DFT results

Formula, Space group, Case, Method, V/N [A^3/atom], measured
MnFePtNi9, Amm2, -, GGA-PBEsol, 11.1, -
In4Al2P3Sb3, "Cm, monoclinic", +1.2% axial strain in the [100] direction, PET-OMat-S (machine-learned potential), 29.1, -
HfMoN2, "P-6m2, hexagonal", -, RPBE, 11.0, -
ordered PdGe0.5Si0.5, "Pmn21, orthorhombic", -, MACE-MPA-0 (machine-learned potential), 15.5, -
ordered Mg0.25Cd0.75Te, "P3m1, trigonal", -, LDA, 32.5, -
rhombohedral BiAlO3, R3c, -, MACE-MPA-0 (machine-learned potential), 11.6, -
NaIF2, "R-3m, rhombohedral", -, GGA-PBEsol, 22.6, -
ordered Ga0.5Al1.5BN3, "Cm, monoclinic", -, rev-vdW-DF2, 11.2, -
Cs3AgO, P63/mmc, -1% biaxial strain in the (10-10) plane, MACE-MPA-0+D3(BJ) (machine-learned potential), 37.3, -
wurtzite AlSb, -, -, GGA-PBEsol, 29.1, AlSb (F-43m): volume 28.86 Å³/atom (diffraction)
Cs4PbNi3F12, "R-3m, rhombohedral", -, PBE+U, 18.6, -
YScIn2N4, R-3m, -, r²SCAN, 12.8, -
SnSiGe2, P63mc, -1.6% biaxial strain in the (0001) plane, GFN1-xTB (tight binding), 25.2, -
NbMoRu2, "P4/mmm, tetragonal", under biaxial strain of +0.75% in the (100) plane, MS2, 15.2, -
ordered Cd0.5Zn0.5Sc2O4, "F-43m, cubic", -, MACE-MPA-0+D3(BJ) (machine-learned potential), 12.5, -
HfTi2SiO8, "Pm, monoclinic", -, MACE-MPA-0 (machine-learned potential), 10.5, -